With HSE06 hybrid DFT, we obtain for Cu1 Mg2 O4 Pb1 in Pmm2 (lattice parameters set to CdPbMg₂O₄ values) a net spin moment of 0.12 μ_B/atom.

As measured, Cu1 P2 U1 (I4/mmm) has a net moment of 0.245 μB/atom (by magnetic measurements, on a single crystal). Calculations on Cu1 P2 U1 in I4/mmm ((001) biaxial strain, ε = +1.5%) with AM05 yield a net spin moment of 0.37 μ_B/atom.

Calculations on Sc3CrN4 in P2/c (on the lattice of Sc3MoN4) with HSE06 hybrid DFT yield a net spin moment of 0.38 μ_B/atom.

Calculations on Li1 Ni5 in R32 with LAK yield a net spin moment of 0.56 μ_B/atom.

As measured, unstrained MnCo2Si (Fm-3m) has a saturation moment per atom of 1.225 μB. Calculations on Heusler MnCo₂Si ((001) biaxial strain, ε∥ = +2.4%, ε⊥ = 0) with DFT-LDA yield a net spin moment of 1.25 μ_B/atom.

Calculations on Co3 Rh1 in P6̄m2 with PBEsol+SOC yield a net spin moment of 1.39 μ_B/atom.

With DFT (PBEsol), we obtain for C2 Co1 Pu1 in Amm2 ((001) biaxial strain, ε = +0.75%) a net spin moment of 1.19 μ_B/atom.

With DFT (PBEsol), we obtain for Eu1 Pd1 in Cmcm a net spin moment of 3.46 μ_B/atom.